Simulation summary

ordered Sc0.5Al0.5N [Pna21]; MACE-MPA-0+D3(BJ) (machine-learned potential); volume 12.0 Å³ per atom
GaVC2 [P3m1], +4.5% uniaxial strain along [0001]; r²SCAN (remark: doubtful: it relaxed to a cell whose proportions differ from the given one's by over 8%); volume 12.3 Å³ per atom
MoCo3 [P-6m2]; r²SCAN; volume 12.1 Å³ per atom; vs expt.: MoCo3 (P63/mmc): volume 11.69 Å³/atom (diffraction)
Cu2AsCl [P-6m2], at 4 GPa; PBE+D3(BJ); volume 18.1 Å³ per atom
ordered In0.5Ga0.5N [P3m1], under uniaxial strain of +1.2% in the [1-100] direction; PET-MAD-S 1.6 (machine-learned potential); volume 13.5 Å³ per atom
IrCuAl4 [P4/mmm]; r²SCAN; volume 16.7 Å³ per atom
Zr3TiO8 [I-42m], -1% biaxial strain in the (110) plane; SevenNet-l3i5 (machine-learned potential); volume 11.4 Å³ per atom
Pb2Sn2N3F3 [Pmmm]; PBE; volume 15.3 Å³ per atom
CrCS [Pmn21], under biaxial strain of -0.8% in the (001) plane; SCAN; volume 11.1 Å³ per atom
Sc2ZrAs2Se2 [Pmmm], +2% biaxial strain in the (001) plane; PET-OMAD-S (machine-learned potential); volume 22.6 Å³ per atom
CuInAsCl [I212121], under biaxial strain of -1% in the (100) plane; PBEsol; volume 23.9 Å³ per atom
B2 MgAg [Pm-3m]; PBEsol; volume 17.7 Å³ per atom; vs expt.: volume 17.64 Å³/atom (diffraction)
ordered Si0.5Ge0.25Sn0.25 [P3m1]; GFN1-xTB (tight binding); volume 24.9 Å³ per atom
OsRhAl2 [Fm-3m]; PBE; volume 13.7 Å³ per atom
Cd4Hg2STe5 [P3m1], under uniaxial strain of -2% in the [0001] direction; PBE; volume 34.5 Å³ per atom
Sr4Pb3 [I-43d]; PBE (remark: doubtful); volume 38.9 Å³ per atom
Ga4C [P-43m]; rev-vdW-DF2; volume 16.3 Å³ per atom
Nb2Cu3Ag [R-3m]; PET-OMat-S (machine-learned potential); volume 15.0 Å³ per atom
B4N3As [Pmm2], under biaxial strain of +1% in the (100) plane; PBEsol; volume 7.6 Å³ per atom
RuCo2NiSi8 [P2/m], under biaxial strain of +0.5% in the (001) plane; GFN1-xTB (tight binding); volume 14.6 Å³ per atom
RhTe [Fm-3m]; r²SCAN; volume 20.3 Å³ per atom; vs expt.: RhTe (P63/mmc): volume 19.51 Å³/atom (diffraction)
WSiC2 [Cm], -2.4% biaxial strain in the (001) plane; PET-OMat-S (machine-learned potential); volume 11.4 Å³ per atom
C15 CaIr2; vdW-DF-cx; volume 17.7 Å³ per atom
Pb [Fm-3m], at 3 GPa; PET-OMAD-S (machine-learned potential); volume 28.2 Å³ per atom; vs expt.: Pb (Fm-3m) at ambient pressure: volume 30.32 Å³/atom (diffraction)